Simulation summary

ScCsP2Se6 (space group P312, No. 149) / r2SCAN meta-GGA / volume 34 Å³/atom
As4S3 (space group R3m) / r2SCAN+rVV10 / volume 26 Å³/atom [expt.: As4S3 (Pnma): volume = 26.28 Å³/atom (diffraction)]
copper diselenide (CuSe2) (space group Pnnm, No. 58) / vdW-DF-cx / volume 19 Å³/atom [expt.: volume = 20.40 Å³/atom (diffraction)]
MgAl2SiN4 (space group Pmn21) / HSE06 hybrid DFT / volume 10 Å³/atom
Lu2IrB2 (space group P4/mbm) / r2SCAN meta-GGA / volume 14 Å³/atom
tantalum trisulfide (TaS3) (space group P2_1/m, No. 11) / vdW-DF3-opt2 / volume 18 Å³/atom [expt.: TaS3 (C2/m): volume = 19.46 Å³/atom (293 K, diffraction)]
NiPd3O8 (space group C2/m) / r2SCAN meta-GGA / volume 10 Å³/atom
Nb2ON2F (space group P-1) / r2SCAN meta-GGA / volume 11 Å³/atom
Na5Al(PO4)2F2 (space group P-3) / r2SCAN meta-GGA / volume 12 Å³/atom
Bi2Rb3SbF12 (space group Pna2_1, No. 33) / r2SCAN meta-GGA / volume 17 Å³/atom
Mg2LuN2 (space group P-3m1, No. 164) / r2SCAN+rVV10 / volume 15 Å³/atom
Tc2TaTi (space group Fm-3m, No. 225) / r2SCAN meta-GGA / volume 15 Å³/atom
BiAg6Li11NaSb5 (space group P-4m2, No. 115) / r2SCAN meta-GGA / volume 19 Å³/atom
WCu3SbTe3 (space group R3m, No. 160) / r2SCAN meta-GGA / volume 26 Å³/atom
germanium telluride (GeTe) (space group P2_13, No. 198), treated as non-magnetic / r2SCAN meta-GGA / volume 28 Å³/atom [expt.: GeTe (Fm-3m): volume = 27.27 Å³/atom (diffraction)]
BiNd2O (space group P4/nmm, No. 129) / r2SCAN meta-GGA / volume 25 Å³/atom